First-principles data

Experiment gives unstrained BaTe (Fm-3m) a volume of 42.62 Å³/atom (diffraction).
Q: What does MACE-MPA-0 (machine-learned potential) give for NaCl-type barium telluride (ε_[001] = +2.4%, uniaxial)?
A: The mean atomic volume is 45.2 Å3/atom.